Calculations on Ba2PdH6 (C2/m) with r2SCAN+rVV10 yield a volume per atom of 15 Å3/atom.

Calculations on RbVBr3 (P63/mmc) with r2SCAN+U+rVV10 yield a volume per atom of 30 Å3/atom. As measured, RbVBr3 (P63/mmc) has a volume of 29.85 Å³/atom (diffraction).

With r2SCAN+U, we obtain for CoNiF$_4$ (Cmmm) a volume per atom of 11 Å3/atom.

Calculations on AuBaH (P$\bar{6}$m2) with r2SCAN+rVV10 yield a volume per atom of 25 Å3/atom.

Calculations on KH4ClF4 (I41/a) with r2SCAN+rVV10 yield a volume per atom of 15 Å3/atom.

Calculations on Ta$_2$SrKO$_6$ (P4/mmm) with GGA-PBE yield a volume per atom of 13 Å3/atom.

Calculations on CaGe$_2$As$_2$S$_2$ (P$\bar{3}$m1) with r2SCAN+rVV10 yield a volume per atom of 24 Å3/atom.

With r2SCAN+rVV10, we obtain for SnBr$_2$ (Pnna) a volume per atom of 33 Å3/atom.

With r2SCAN+rVV10, we obtain for Cs2K7O3I3 (P4/mmm) a volume per atom of 32 Å3/atom.

Calculations on half-Heusler MgLiP (F$\bar{4}$3m) with r²SCAN yield a volume per atom of 18 Å3/atom.

Calculations on Ni$_2$K$_3$P$_2$ (C2/m) with r2SCAN+rVV10 yield a volume per atom of 23 Å3/atom.

Calculations on RbGeICl$_2$ (Cm) with r2SCAN+rVV10 yield a volume per atom of 35 Å3/atom.

Calculations on Ba4ZnTiTa2O12 (P4/mmm) with r²SCAN yield a volume per atom of 13 Å3/atom.

With r²SCAN, we obtain for SrIn3Ge (I4mm) a volume per atom of 28 Å3/atom.

With r²SCAN, we obtain for KBCH$_6$ (R3m) a volume per atom of 12 Å3/atom.

Calculations on Ga$_2$LiNaTe$_4$ (C2) with r2SCAN+rVV10 yield a volume per atom of 32 Å3/atom.

Calculations on CdSiO$_3$ (R$\bar{3}$) with HSE yield a volume per atom of 10 Å3/atom. In the lab, CdSiO3 (P21/c) shows a volume of 12.62 Å³/atom (293 K, diffraction).

With r2SCAN+rVV10, we obtain for Hg$_4$Cu$_2$K (P4/mmm) a volume per atom of 24 Å3/atom.

With r²SCAN, we obtain for AgK$_2$P (Cmcm) a volume per atom of 28 Å3/atom. In experiments on AgK2P (Cmcm), the volume is 28.14 Å³/atom (diffraction).

With r²SCAN, we obtain for Sm$_2$SbN (P4/nmm) a volume per atom of 24 Å3/atom.

Calculations on PdLi$_3$H$_3$ (P4/mmm) with GGA-PBEsol yield a volume per atom of 9 Å3/atom.

With r2SCAN+rVV10, we obtain for Ca$_3$AsN (Imma) a volume per atom of 21 Å3/atom. Measurements on Ca3AsN (Pnma) find a volume of 21.59 Å³/atom (diffraction).

With r2SCANh, we obtain for Pt$_2$La$_2$I (P$\bar{6}$m2) a volume per atom of 30 Å3/atom.

Calculations on Ni$_3$UB$_2$ (P6/mmm) with r²SCAN yield a volume per atom of 11 Å3/atom.